First-principles data

| Formula | Symmetry | Theory | Remark | Calculated energy band gap [eV] | measured |
|---|---|---|---|---|---|
| Rb2Ge2SiO7 | Cc | HSE06 | - | 4.79 | - |
| intermetallic Hf8Cu5Pb2 | P4/mmm | r2SCAN | - | 0.00 | - |
| Lu6Mg3O2N2Se6F2 | P-1 | HSE06 | - | 3.28 | - |
| magnesium cadmium oxide MgCd2O3 | Cmc21 | DD-RSH-CAM with spin-orbit coupling | - | 3.45 | - |
| calcium indium oxide Ca9In2O12 | P1 | HSE06 | - | 4.55 | - |
| barium hafnium nitride BaHf2N3 | Cmcm | r2SCAN | - | 0.00 | - |
| CuNaK2GeSi3 | Pmn21 | r2SCAN | - | 0.72 | - |
| strontium tin arsenide Sr7Sn10As12 | P2/m | PBEsol | - | 0.00 | - |
| VO2F | Cc | HSE06 | - | 2.96 | - |
| dysprosium lutetium copper oxide DyLuCu2O4 | R-3m | HSE06 | 4f levels left out | 3.95 | - |
| ZnSnP2 | P31m | HSE06 | - | 1.34 | ZnSnP2 (chalcopyrite, I-42d): band gap 1.6 eV (direct, approximate value) |
| bismuth oxide BiO2 | Pbcn | G0W0 with spin-orbit coupling | - | 2.49 | BiO2 (C2/c): band gap 2.0 eV (powder) |
| intermetallic V3Cu4 | I4/mmm | HSE06 | - | 0.00 | - |
| ZnSiN2 | P-42c | HSE06 | - | 4.14 | - |
| VBO4 | I41/amd | DD-r2SCANH | - | 2.14 | - |
| cadmium zinc beryllium telluride CdZn2BeTe4 | Pmn21 | G0W0 with spin-orbit coupling | - | 2.59 | - |
| intermetallic ScPd2Zn | I4/mmm | r2SCAN | - | 0.00 | - |
| lanthanum tantalum oxide LaTaO4 | I41/amd | HSE06 | - | 6.07 | - |
| calcium gold titanium oxide Ca16AuTi15O48 | P1 | r2SCANh | - | 1.62 | - |
| cesium indium antimonide CsInSb | C2/m | HSE06 | - | 0.74 | - |
| Aurivillius-phase W2Bi2O9 | Pbcn | HSE06 | - | 3.59 | W2Bi2O9 (aurivillius-like): band gap 3.0 eV |
| CaCu2O2 | I41/amd | DD-r2SCANH with spin-orbit coupling | - | 2.99 | - |
| calcium arsenide Ca5As3 | P63/mcm | r2SCAN+rVV10 | - | 0.00 | - |
| pyrite-type MgSe2 | - | G0W0 with spin-orbit coupling | - | 3.23 | - |